Simulation summary

1. copper iron iodide CuFeI4 in No. 82: MACE-MPA-0 (machine-learned potential) (remark: not the ground state; without LO-TO splitting) highest Γ-point phonon frequency 199 cm-1
2. Hf2Si3C5 in Imm2: DFT (r2SCAN) (remark: without LO-TO splitting) highest Γ-point phonon frequency 905 cm-1
3. 2H-tungsten diselenide, sheared by +1.5% between the [11-20] and [0001] axes: GFN1-xTB (tight binding) (remark: doubtful: it relaxed to a cell whose proportions differ from the given one's by over 8%; without LO-TO splitting) highest Γ-point phonon frequency 311 cm-1; vs measured: unstrained WSe2 (P63/mmc): highest zone-centre phonon 310 cm⁻¹ (resonant Raman scattering)
4. HfZr4S3Se7 in No. 156: r2SCAN+D3(BJ) (remark: without LO-TO splitting) highest Γ-point phonon frequency 325 cm-1
5. Na2SICl3Br2 in No. 42: MACE-MPA-0+D3(BJ) (machine-learned potential) (remark: doubtful: it relaxed to a cell whose proportions differ from the given one's by over 8%; without LO-TO splitting) highest Γ-point phonon frequency 286 cm-1
6. AgIn3P2Se2 in No. 115: DFT (r2SCAN) (remark: without LO-TO splitting) highest Γ-point phonon frequency 325 cm-1
7. Ba-Cu-In compound Ba2Cu2In in No. 71: DFT (r2SCAN) (remark: without LO-TO splitting) highest Γ-point phonon frequency 112 cm-1
8. LiLuC2O6 in R-3, +2.4% uniaxial strain along [0001], other dimensions held: DFT-PBEsol (remark: without LO-TO splitting) highest Γ-point phonon frequency 1427 cm-1
9. Cs2MgGeTe4 in No. 121: DFT (r2SCAN) (remark: without LO-TO splitting) highest Γ-point phonon frequency 262 cm-1
10. In2Al2SbAs3 in No. 115, uniaxial strain ∥ [001]: +0.75%: MACE-MPA-0 (machine-learned potential) (remark: without LO-TO splitting) highest Γ-point phonon frequency 318 cm-1
11. CdSc2SeTe3 in P1: DFT-PBEsol (remark: without LO-TO splitting) highest Γ-point phonon frequency 272 cm-1
12. SrScAl2 in Amm2: DFT-PBEsol (remark: without LO-TO splitting) highest Γ-point phonon frequency 334 cm-1
13. titanium arsenide Ti2As in No. 129: DFT (r2SCAN) (remark: without LO-TO splitting) highest Γ-point phonon frequency 390 cm-1
14. rhombohedral nickel trifluoride in No. 167: MACE-MPA-0 (machine-learned potential) (remark: without LO-TO splitting) highest Γ-point phonon frequency 400 cm-1
15. WMoS3Se in No. 156, uniaxial strain ∥ [0001]: +3.6%: PET-MAD-S 1.6+D3(BJ) (machine-learned potential) (remark: without LO-TO splitting) highest Γ-point phonon frequency 433 cm-1
16. Co-Ni-Mn compound CoNi2Mn in No. 166: DFT-PBEsol (remark: without LO-TO splitting) highest Γ-point phonon frequency 290 cm-1
17. TaSe2 in R-3m, +3% biaxial strain in the (0001) plane: HSE06+D3(BJ) (remark: without LO-TO splitting) highest Γ-point phonon frequency 273 cm-1
18. Mg-Sc-Cu compound Mg2ScCu in No. 216: hybrid DFT (HSE06) (remark: without LO-TO splitting) highest Γ-point phonon frequency 290 cm-1
19. Ta2Si (ditantalum silicide) in No. 140, +3% equibiaxial strain in (001): PET-OMAD-S (machine-learned potential) (remark: without LO-TO splitting) highest Γ-point phonon frequency 444 cm-1
20. AgF2 (silver difluoride) in No. 14: hybrid DFT (HSE06) (remark: without LO-TO splitting) highest Γ-point phonon frequency 475 cm-1
21. Sr3In in P4/mmm: DFT-PBEsol (remark: without LO-TO splitting) highest Γ-point phonon frequency 102 cm-1
22. Cr-Pd-Ni compound CrPdNi4 in No. 216: DFT-PBEsol (remark: not the ground state; without LO-TO splitting) highest Γ-point phonon frequency 441 cm-1
23. NiAs-type PtSn in P63/mmc, -0.8% biaxial strain in the (11-20) plane: DFT-PBEsol (remark: without LO-TO splitting) highest Γ-point phonon frequency 199 cm-1
24. Na3LuBr6 in R3, on the lattice of Na3LuCl6: DFT-PBEsol (remark: without LO-TO splitting) highest Γ-point phonon frequency 229 cm-1